Calculated properties

Crystal	Symmetry	System	Theory	Remark	Result	measured
CoRh2Zn	Fm-3m	-	r²SCAN	-	theoretical band gap 0.00 eV	-
monoclinic BeSO4	Cc, #9	-	HSE	-	net spin moment 0.00 μB/atom	-
orthorhombic KB2H7	P212121, #19	-	r²SCAN	-	formation energy from the elements -0.29 eV/atom	-
trigonal Y(BH4)H2	P-3, #147	-	GGA-PBE	-	mass per unit volume 2.10 g/cm³; atomisation energy per atom 3.32 eV/atom	-
hexagonal SrMg3Ir2	P6/mmm, #191	-	r²SCAN	-	net spin moment 0.00 μB/atom	-
Sr6Lu17AuO32	Pm	-	HSE	-	theoretical band gap 3.26 eV	-
tetragonal Li3AlP2	I-42d, #122	no spin	GGA-PBE	-	atomic volume 16.2 Å³ per atom	-
orthorhombic Ba3LaCrTc3O12	Pmm2, #25	-	r2SCAN+U	-	atomic volume 12.8 Å³ per atom	-
Lu2ZnTiO6	R3	-	r²SCAN	-	formation energy from the elements -3.17 eV/atom	-
TmPd2Sb	Fm-3m	compare: mixture	RPBE	4f levels left out	RPBE equilibrium volume 19.93 Å³ per atom; RPBE enthalpy of formation ΔHf at 0 K -0.837 eV/atom	-
tetragonal YFe4Al4Si4	I4/mmm, #139	-	r²SCAN	-	atomic volume 13.4 Å³ per atom	-
TbOCl	P4/nmm	-	GGA-PBE	-	formation energy from the elements -3.09 eV/atom	formation enthalpy = -981.8 kJ/mol (powder, average of published experimental values)